Computed values

compound, space group, case, experimental value, functional, remark, result
CaCl6KNaSr, "R3, no. 146", -, -, DFT-PBEsol, -, electron effective mass m* 0.43 m0
Co3FeNi3, "I4mm, no. 107", -, -, DFT (r2SCAN), without LO-TO splitting, maximum zone-center phonon frequency (no LO-TO splitting) 304 cm⁻¹
CoLaPb, "P4/nmm, no. 129", -, -, DFT-PBEsol, -, calculated bandgap energy 0.00 eV
C2Cl16Si6, P-1, at 3 GPa, -, r²SCAN+D3(BJ)-ATM, -, calculated bandgap energy 4.88 eV
AuCuFe2O4, "P-6m2, no. 187", -2.4% biaxial strain in the (0001) plane, -, DFT (LDA), -, magnetic moment per atom 0.33 Bohr magnetons per atom
Ag3AsSe3, "R3c, no. 161", -, volume 23.06 Å³/atom (diffraction), SevenNet-l3i5 (machine-learned potential), -, volume 24.9 Å³ per atom
Bi2ClS4Y, "C2/m, no. 12", at 0.5 GPa, -, PET-OMat-S (machine-learned potential), -, volume 24.7 Å³ per atom
BaGa4Mg, "P6/mmm, no. 191", -, -, DFT-PBEsol, -, volume 22.2 Å³ per atom
Bi2EuMg, "I4/mmm, no. 139", -, -, DFT-PBEsol, "doubtful: the average over energy may be far from the value at the Fermi level itself, and can even change the other way", density of states within about 0.2 eV of the Fermi energy 1.296 states/eV per atom; degree of spin polarisation around E_F 88.81 %
Pd2Ti, "I4/mmm, no. 139", -, -, PBEsol+SOC, -, density of states within about 0.2 eV of the Fermi energy 0.719 states/eV per atom; mean Fermi velocity ⟨v_F⟩ 3.174 10⁵ m/s
CoFe14Ni, "I4/mmm, no. 139", -1% biaxial strain in the (001) plane, -, DFT (r2SCAN), -, density of states within about 0.4 eV of the Fermi energy 0.504 states/eV per atom; degree of spin polarisation around E_F -35.72 %; largest on-site spin moment 2.696 Bohr magnetons
okayamalite (B2Ca2O7Si), -, -, -, evGW@r²SCAN, -, calculated bandgap energy 9.34 eV